When Zn substituting for Cu in HCuOF (P21/c) (1 in 8) is calculated with r2SCAN0, the calculated widest gap near the Fermi level is 5.740 eV, the calculated gap between filled and empty levels is 5.740 eV, the net spin moment of the cell is 1 μB and the largest spin moment on one atom is 0.814 μB.
When a neutral Se interstitial in Cd4HgS2Se3 (Cm) (30-atom cell, from the pure elements) is calculated with DFT-HSE06 (remark: doubtful: it includes the strain energy of another functional's geometry), the formation energy is 1.8 eV.
When the Cs(Rb) defect (10-fold site) in Rb₄SSe (No. 166) (sublattice concentration 1/16) is calculated with B3PW91, the calculated widest gap near the Fermi level is 3.254 eV and the calculated gap between filled and empty levels is 3.254 eV.
When CoCr₇ (No. 229) (two widely spaced dopants) is calculated with PBEsol+DMFT, the largest lasting moment of a d shell in the paramagnet is 0.961 μB and the largest instantaneous moment of a d shell is 2.133 μB.
When Ta substituting for Cr in CrAuSe4 (P2/m) (1 in 4) is calculated with DFT-r2SCAN (remark: doubtful: the moment doesn't fit the electron count, so bands are partly filled on this k-mesh), the calculated gap between filled and empty levels is 0.000 eV.
When the Vac(Al)⁰ defect in AlIn₇ (No. 225) (32-atom host supercell) is calculated with WC (remark: doubtful), the density of states within about 0.4 eV of the Fermi level is 0.561 states/eV per atom.
We ran PET-OMat-S (machine-learned potential) on CoNi5Cu10 (Cmmm) and found that its bulk modulus is 165 GPa.
We ran MACE-MPA-0 (machine-learned potential) on the Ga(Al) defect in LiAlTe₂ (lithium aluminum telluride) (No. 122) (sublattice concentration 1/16) and found that its substitution energy is 0.4 eV.
When Ba7SrGe4As8 (P1) is calculated with DFT-HSE06, the median energy of the optical transitions is 3.685 eV.
When the (11-20) surface of LaRuCo2 (R3m) (8.3 Å film) is calculated with r2SCAN+rVV10, the density of states within about 0.2 eV of the Fermi level is 0.697 states/eV per atom, the spin polarisation near the Fermi level is -33.26 % and the largest spin moment on one atom is 2.070 μB.
When the Hf(Nb) defect in W₅NbTa₄ (No. 123) (sublattice concentration 1/4) is calculated with PET-OMat-S (machine-learned potential), the substitution energy is 0.5 eV.
We ran HSE03 on the (100) Al₂Ga₃As₅ surface (No. 119) (8.0 Å thick film) and found that its calculated band gap is 1.6 eV. In experiments on Al0.40Ga0.60As (alloy, F-43m), the band gap is 1.92 eV (film, 296 K, band-edge photoluminescence peak energy, composition by AES).
When Pt substituting for Zn in Cu2ZnSnS4 (I-4) (1 in 4) is calculated with DFT-r2SCAN, the lattice constant a is 5.407 Å, the lattice constant c is 10.85 Å, the mean distance from the doped site to its 4 nearest neighbours is 2.354 Å and the change in volume per atom is 0.015 %.
We ran PET-OMat-S (machine-learned potential) on the Mg(Li) defect in Cu₂TbLiP₂ (No. 12) (sublattice concentration 1/4) and found that its substitution energy is 0.7 eV.
We ran r2SCAN+rVV10 on AlAuNiHf (No. 164) and found that its formation energy is -0.6 eV/atom.
When the (010) Al₃Fe₃Mn₂ surface (No. 71) (3.9 Å thick film) is calculated with DFT-PBEsol (remark: doubtful), the surface energy is 2.4 J/m2.
When Ga₂AuBa (No. 63) is calculated with DFT-PBEsol, the volume is 24 Å³/atom.
We ran BEEF-vdW on CuNi₃ (No. 166) and found that its density of states within about 0.2 eV of the Fermi level is 1.327 states/eV per atom, its mean Fermi velocity is 2.492 10⁵ m/s, its spin polarisation near the Fermi level is -72.81 % and its largest spin moment on one atom is 0.613 μB.
We ran r2SCAN+rVV10 on PdNi2InSb (P3m1) and found that its density of states within about 0.4 eV of the Fermi level is 0.494 states/eV per atom.
When the H(O) defect (site 1 of 2) in Mg₂SiO₄ (magnesium orthosilicate) (No. 164) (sublattice concentration 1/24) is calculated with HISS, the calculated widest gap near the Fermi level is 4.141 eV, the calculated gap between filled and empty levels is 3.001 eV, the net spin moment of the cell is 1 μB and the largest spin moment on one atom is 0.156 μB. Measurements on undoped Mg2SiO4 (forsterite, Pnma) find an optical gap of 7.5 eV (single crystal, onset of absorption, possibly excitonic, band gap may be higher, optical transmission).
We ran DFT-r2SCAN on the (112̄0) InKO₂ surface (No. 194) (8.3 Å thick film) and found that its surface energy is 1.0 J/m2.
When CdSr₂TeO₆ (No. 12) is calculated with DFT-r2SCAN, the volume is 14 Å³/atom.
We ran SCAN+rVV10 on NiRhFeMo (No. 119) (remark: doubtful: it includes the strain energy of another functional's geometry) and found that its formation energy is -0.1 eV/atom.
We ran DFT (LDA) on GaInAgNaTe₄ (No. 82) and found that its formation energy is -0.3 eV/atom.
We ran DFT-r2SCAN on Ir₂ErSi₂ (No. 139) and found that its formation energy is -1.2 eV/atom.
When the Vac(Ga)⁰ defect (next to 4 As) in Al₄Ga₃PAs₆ (No. 8) (28-atom host supercell) is calculated with DFT-HSE06, the calculated widest gap near the Fermi level is 1.508 eV and the calculated gap between filled and empty levels is 0.000 eV.
We ran rVV10 on Hg₂Sb₁₂Se₇Te₁₄ (No. 146) (two widely spaced dopants) and found that its lattice constant a is 11.32 Å, its lattice constant c is 29.97 Å and its shortest distance between the two Hg atoms is 5.850 Å.
When 1T-titanium disulfide (No. 164) is calculated with rev-vdW-DF2, the formation energy is -1.5 eV/atom. When TiS2 (P-3m1) is measured, the formation enthalpy is -407 kJ/mol, or -1.406 eV/atom (powder, thermochemical tables of Kubaschewski et al.).
We ran DFT-r2SCAN on the (11-20) surface of Y2PtTe (R-3m) (6.1 Å film) and found that its electron affinity is 3.1 eV.
We ran SOGGA on the (100) Bi₂CoLa₄ surface (No. 139) (5.0 Å thick film) and found that its work function is 2.7 eV.
We ran DFT-HSE06 on Ti3VMn4 (P4/mmm) and found that its calculated band gap is 0.0 eV.
When TaIrCo (P63/mmc) is calculated with WC, the density of states within about 0.4 eV of the Fermi level is 0.671 states/eV per atom.